Calculated properties

Q: What does DFT (PBE) give for Na₂Cr₂SiO₆ [Cm]?
A: The E_f is -2.11 eV/atom.

Task: estimate the DFT (r2SCAN) result for Li₂CaMgBi₂ [P4̄m2].
Answer: magnetic moment per atom 0.00 μB per atom

Q: What does DFT (r2SCAN) give for Tl3Cr4F13 [I4/mmm]?
A: The maximum atomic magnetic moment μ_max is 3.06 μ_B, the magnetisation μ_0M is 0.00 T and the ferromagnetic stabilization energy relative to the lowest competing magnetic order is -17 meV per magnetic atom.

Q: What does DFT (r2SCAN) give for LuHO [P4/nmm]?
A: The E_f is -2.46 eV/atom.

Task: estimate the a fit to the RPA's screening (on r2SCAN's bands) result for ThTiO4 [I41/a].
Answer: range-separation parameter μ 1.43 Å⁻¹

Q: What does DFT (r2SCAN) give for NaCu₄As₂ [P3̄m1]?
A: The density is 5.99 g cm⁻³, the cohesive energy E_c is 3.36 eV/atom and the density of states at the Fermi energy is 0.282 per eV per atom.

Task: estimate the DFT (r2SCAN) result for Na2SrCo(PO4)2 [P21/c].
Answer: E_f -2.50 eV/atom

Task: estimate the RPBE against the same mixture result for La(CN2)I [P21/m] (compare: mixture).
Answer: ΔE_RPBE vs. competing-phase mixture 20 meV/atom

Task: estimate the mBJ result for SrMg₂Bi₂ [P3̄m1].
Answer: calculated E_g^dir − E_g (mBJ) 0.00 eV

Q: What does r2SCAN+rVV10 give for TlTaSe3 [Cmc21]?
A: The magnetic moment per atom is 0.00 μB per atom.

Task: estimate the r2SCAN+rVV10 result for TlLuMg₃S₅ [P2₁/m].
Answer: mean atomic volume 20.3 A^3/atom

Q: What does r2SCAN+rVV10 give for BaCdSb₂ [I4/mmm]?
A: The magnetic moment per atom is 0.00 μB per atom.

Q: What does DFT (PBE) give for SrPd₃O₄ [Pm3̄n]?
A: The magnetic moment per atom is 0.00 μB per atom.

Task: estimate the DFT (PBE) result for Nb₂FePdSn₂ [I4̄2d].
Answer: E_f -0.26 eV/atom

Q: What does DFT (r2SCAN) give for NaAg₂ [Fd3̄m]?
A: The E_f is -0.07 eV/atom.

When BaCO3 (Pnma) is measured, the volume is 15.23 Å³/atom (298 K, diffraction).
Task: estimate the DFT (r2SCAN) result for post-aragonite BaCO₃.
Answer: mean atomic volume 13.3 A^3/atom